DFT results

* Ca2CuO2Cl2 (I4/mmm): DFT (r2SCAN) ρ$_{calc}$ 3.63 g/cm3, formation energy with respect to competing phases -1 meV/atom, E$_{coh}$ per atom 4.67 eV atom⁻¹
* CaBeGe (P6$_{3}$/mmc): DFT (r2SCAN) formation enthalpy -0.49 eV atom⁻¹
* cubic Li$_{3}$Sb: HSEsol formation enthalpy -0.74 eV atom⁻¹
* Cs$_{3}$CoF$_{6}$ (I4/m): r2SCAN+U formation enthalpy -2.73 eV atom⁻¹
* L12 FePd$_{3}$: DFT (PBE) formation enthalpy -0.10 eV atom⁻¹ [measured: formation enthalpy = -63.99 kJ/mol (high-temperature direct synthesis calorimetry)]
* K2PdF4 (C2/m): DFT (r2SCAN) ε$_{elec}$ from r2SCAN 2.33
* Ca$_{5}$Fe$_{3}$O$_{8}$ (F222), gap: HSE06, wavelength: 589, thickness: 500: r2SCAN+U with independent particles and HSE06's gap, at long wavelengths static refractive index in the independent-particle approximation 1.96, static birefringence Δn (IPA) 0.014
* Co3CrI8 (C2/c): r2SCAN+U+rVV10 calculated band gap 0.63 eV
* SiAs$_{2}$ (P3m1): r2SCAN+rVV10 net magnetic moment μ 0.00 μB/atom
* CaSO$_{4}$ (I4$_{1}$/a): DFT (PBE) formation enthalpy -2.11 eV atom⁻¹ [measured: CaSO4 (Cmcm): formation enthalpy = -340.4 kcal/mol (291 K)]
* SiP (P6$_{3}$/mmc): r2SCAN+rVV10 calculated band gap 0.52 eV [measured: SiP (Cmc21): band gap = 1.71 eV]
* BiF3 (Pnma): G0W0 from HSE06 minimum direct G0W0 band gap (HSE06 starting point) 8.31 eV, minimum direct gap minus fundamental gap (G0W0 on HSE06) 0.10 eV
* CaTaF$_{7}$ (Imma): hybrid DFT (HSE06) calculated E$_{g}$ (direct) 7.04 eV, ρ$_{calc}$ 2.88 g/cm3
* Rb$_{2}$Se$_{3}$ (Cmc2$_{1}$), gap: G0W0, wavelength: 480, thickness: 500: r2SCAN+rVV10 with independent particles and G0W0's gap polarization anisotropy of the absorption onset 0.36 eV, α at λ = 480 nm 7.84 per μm, theoretical maximum solar cell efficiency for a film 500 nm thick 16.3 %, independent-particle electronic dielectric constant 4.75
* Ce$_{2}$(CN$_{2}$)N$_{2}$ (P$\bar{3}$m1): r2SCAN+rVV10 compression modulus 126 GPa
* Ti$_{4}$MoAl$_{3}$ (Im$\bar{3}$m): DFT (PBE) ρ$_{calc}$ 4.74 g/cm3, E$_{coh}$ per atom 5.04 eV atom⁻¹, N(E$_{F}$) 1.15 per eV per atom
* VClF$_{2}$ (Cc): r2SCAN+U volume 16.3 A^3/atom
* YBi$_{3}$O$_{6}$ (R$\bar{3}$): DFT (r2SCAN) formation enthalpy -1.86 eV atom⁻¹
* HgPtSe$_{3}$ (P$\bar{3}$1c): r2SCAN+rVV10 net magnetic moment μ 0.00 μB/atom
* Er$_{2}$Rh$_{3}$Zn (P$\bar{3}$m1): DFT (PBEsol) formation enthalpy -0.73 eV atom⁻¹
* YIn3Cl6 (R3): DFT (PBE) ρ$_{calc}$ 3.05 g/cm3, formation energy with respect to competing phases -2 meV/atom, E$_{coh}$ per atom 3.44 eV atom⁻¹
* Ba$_{2}$Co$_{2}$O$_{5}$ (Pmn2$_{1}$): r2SCAN+U formation enthalpy -2.03 eV atom⁻¹
* Ba$_{2}$NiAsO$_{6}$ (R$\bar{3}$m): r2SCAN+U maximum local magnetic moment 1.74 μB, saturation magnetization 0.00 T, energetic preference for ferromagnetism over the lowest-lying alternative ordering -7.6 meV per magnetic atom
* Cs$_{6}$Te$_{2}$BrCl (P$\bar{3}$m1): r2SCAN+rVV10 ρ$_{calc}$ 4.35 g/cm3, E$_{coh}$ per atom 2.84 eV atom⁻¹